DFT results

When wolfram (#229) is calculated with GGA-PBE, the mean atomic volume is 16.1 Å^3/atom. Measurements on it find a volume of 15.85 Å³/atom (diffraction). We ran HSE06@PBE on Ba2ZrSnO6 (#123) and found that its theoretical bandgap is 4.63 eV. In the lab, BaZr0.5Sn0.5O3 (alloy, Pm-3m) shows a band gap of 4.2 eV (UV-vis diffuse reflectance at room temperature). We ran GGA-PBE on In2MnNi (P4/mmm) and found that its mean atomic volume is 16.7 Å^3/atom. When FeCoNi (#25) (periodic 1/1 multilayer) is calculated with r²SCAN, the total magnetic moment per atom is 1.76 μB/atom. When Fe0.333Co0.333Ni0.333 (alloy, Fm-3m) is measured, the saturation moment per atom is 1.702 μB (5 K, SQUID magnetometry). We ran PBE+D3(BJ) on a sheet of Al2TeSe (two layers, turned 180°, Se over a hollow) and found that its a-axis lattice constant is 3.903 Å, its average nearest-neighbor distance is 2.550 Å, its distance between the outermost atomic planes is 13.34 Å and its distance between the centres of the two layers is 8.321 Å. When ordered Si0.5Ge0.5Te0.5S1.5 (#1) (periodic 1/1 multilayer) is calculated with GLLB-SC, the average electron effective mass is 0.88 m₀. When a nanosheet of tungsten(IV) selenide (double layer, interlayer rotation 180°, Se at the W top site) is calculated with DFT-LDA, the bilayer binding energy is 0.217 J/m2. When PdAu (P-6m2) is calculated with AM05 (remark: doubtful: it includes the strain energy of another functional's geometry), the E_f is 0.00 eV atom⁻¹.